Computed values

- epsilon-Fe3C, -1.5% isotropic strain within the (0001) plane: DFT (LDA) magnetization M 1.22 μB/atom [expt.: unstrained Fe3C (cementite, Pnma): saturation moment per atom 1.2 μB (291 K, average per Fe atom at 18 C)]
- DyCu3B2 [P6/mmm]: PBEsol+SOC magnetization M 0.80 μB/atom
- CsEuTe2 [P63/mmc], -2.4% uniaxial strain along [0001]: DFT-PBEsol magnetization M 1.51 μB/atom
- Heusler MnCo2Si [Fm-3m], +2.4% biaxial strain in the (001) plane, other dimensions held: DFT-PBEsol magnetization M 1.25 μB/atom [expt.: unstrained MnCo2Si (Fm-3m): saturation moment per atom 1.27 μB]
- Pb2VMo2Se10 [P-3m1], at the lattice parameters of Sn2VMo2Se10: r2SCAN+rVV10 magnetization M 0.11 μB/atom
- CsK2RhO2 [I4/mmm], +3% isotropic strain within the (001) plane: mBJ magnetization M 0.33 μB/atom
- C7H7Cl2CuN7 [P-1]: mTASK magnetization M 0.04 μB/atom
- Rh4NiCu5 [P3m1], +1% isotropic strain within the (0001) plane: DFT-PBEsol (remark: doubtful) magnetization M 0.10 μB/atom
- Mn2CoMg [F-43m]: DFT-PBEsol (remark: doubtful) magnetization M 0.26 μB/atom
- UPTe [P4/nmm]: AM05+U+SOC magnetization M 0.49 μB/atom [expt.: UPTe (I4/mmm): saturation moment per atom 0.4567 μB (5 K, spontaneous moment from easy-axis magnetisation)]
- Zr2FeZn3 [P6_3/mmc]: SOGGA11 magnetization M 0.19 μB/atom
- stannite Cu2MnSnS4, +1% axial strain along [001] at fixed cross-section: DFT-PBEsol magnetization M 0.60 μB/atom [expt.: unstrained Cu2MnSnS4 (I-42m): saturation moment per atom 0.5875 μB (in a saturating field, 1.4 K, vibrating-sample magnetometry)]
- CrOF2 [P4/mmm]: LAK (remark: not the ground state) magnetization M 0.50 μB/atom
- URuGa5 [P4/mmm], shear strain of +3.6% between the [110] and [001] directions: v2-sregTM (remark: not the ground state; doubtful: the run may have ended in a false, metastable or unconverged electronic or spin state) magnetization M 0.27 μB/atom
- murdochite-type Mg6MnO8, +1% uniaxial deformation along [001]: PBEsol+SOC magnetization M 0.20 μB/atom
- β-NiMn: SCAN+rVV10 magnetization M 2.43 μB/atom
- YFe2Al2 [I4/mmm], spins ferromagnetic: r2SCAN-L magnetization M 0.50 μB/atom
- Mn2NiIn3 [P4/mmm]: WC magnetization M 0.98 μB/atom
- Na3FeO4 [I4/mmm]: PBEsol+SOC (remark: not the ground state) magnetization M 0.62 μB/atom
- Sr2CuFeO3Se [P4/nmm]: DFT-r2SCAN magnetization M 0.61 μB/atom
- Pt3Mn4 [R3]: AM05 (remark: not the ground state) magnetization M 2.25 μB/atom
- ordered VWS3.5Te0.5 [P3m1], at the lattice parameters of Nb2W2S7Te: OFR2 magnetization M 0.15 μB/atom
- Ti [Fd-3m]: AM05 magnetization M 1.09 μB/atom
- GdAu2Li [Fm-3m]: DFT-PBEsol magnetization M 1.83 μB/atom